Simulation summary

Q: What does TPSS give for Si3As4 (P-43m)?
A: The V/N is 21.7 Å3/atom.

Task: estimate the rVV10 result for Ti2Se3Te (P-6m2).
Answer: calculated electronic band gap 0.00 eV

Q: What does r2SCAN+D3(BJ) give for Zn2PN3 (Cmc21) (uniaxial strain ∥ [100]: +2%)?
A: The calculated electronic band gap is 3.08 eV.
In the lab, unstrained Zn2PN3 (Cmc21) shows a band gap of 4.2 eV (powder, N K-edge X-ray emission and absorption spectroscopy).

Q: What does r2SCAN+rVV10 give for ordered GeSe0.5Te0.5 (R3m) (uniaxial strain ∥ [1-100]: +3%)?
A: The unit-cell parameter c is 23.65 Å, the density is 5.402 g/cm3, the mean nearest-neighbour distance is 2.675 Å, the minimum distance from Ge to its nearest neighbors is 2.596 Å, the largest Ge–ligand distance in the first coordination shell is 2.794 Å and the mean transverse normal strain is -1.045 %.

Q: What does AK13 give for SrMg2Ti2O7 (Imm2)?
A: The calculated electronic band gap is 2.66 eV.

Task: estimate the HISS result for Ba2Ni2Pt (P-3m1).
Answer: calculated electronic band gap 0.00 eV

Task: estimate the DFT (r2SCAN) result for Ni3V2O8 (P-1) (remark: without LO-TO splitting).
Answer: maximum zone-center phonon frequency (no LO-TO splitting) 920 cm^-1
Experiment gives Ni3V2O8 (orthorhombic Kagome-staircase, Cmce) a highest zone-centre phonon of 885 cm⁻¹ (powder, 300 K, FTIR transmission).

Task: estimate the DFT-LDA result for GeAs4STe6 (P-3m1).
Answer: E_f -0.06 eV per atom

Task: estimate the DFT-LDA result for CdMn2TiO6 (R3).
Answer: net magnetic moment μ 0.80 μB per atom

Task: estimate the DFT (r2SCAN) result for CoPd3Ni8 (C2/m).
Answer: net magnetic moment μ 0.77 μB per atom

Task: estimate the MACE-MPA-0 (machine-learned potential) result for ZnPb3S3Se (R3m).
Answer: lowest optical phonon frequency at Γ (imaginary shown as negative) -38.65 cm^-1

Q: What does DFT (PBEsol) give for Hf2Sn2O (P4/mmm)?
A: The density of states within about 0.2 eV of the Fermi energy is 0.416 states/eV per atom, the Voigt–Reuss–Hill shear modulus is 38.45 GPa, the Hill Young's modulus EH is 103.7 GPa, the C11 is 127.1 GPa, the C12 is 95.12 GPa and the C13 is 75.40 GPa.

Task: estimate the mBEEF result for Zr6CoSe2 (P-62m).
Answer: E_f -0.74 eV per atom

Task: estimate the optPBE-vdW result for As2Se3 (R-3m) (+2.4% isotropic strain within the (0001) plane).
Answer: calculated electronic band gap 0.17 eV
Experiment gives unstrained As2Se3 (amorphous) an optical gap of 1.7 eV (optical absorption edge).

Q: What does PBEsol+DMFT give for FeSi (Pm-3m) (at 9 GPa)?
A: The maximum long-time d-shell magnetic moment in the paramagnetic phase is 0.085 Bohr magnetons, the maximum instantaneous local moment of a d shell is 1.535 Bohr magnetons and the mass enhancement factor is 1.286.

Q: What does DFT (r2SCAN) give for zincblende MgTe (+0.8% isotropic strain within the (001) plane)?
A: The density is 3.722 g/cm3, the mean nearest-neighbour distance is 2.803 Å, the minimum distance from Mg to its nearest neighbors is 2.803 Å, the largest Mg–ligand distance in the first coordination shell is 2.803 Å and the strain perpendicular to the (001) plane is -1.134 %.
Experimentally, unstrained MgTe (wurtzite, P63mc) has a density of 3.85 g/cm³.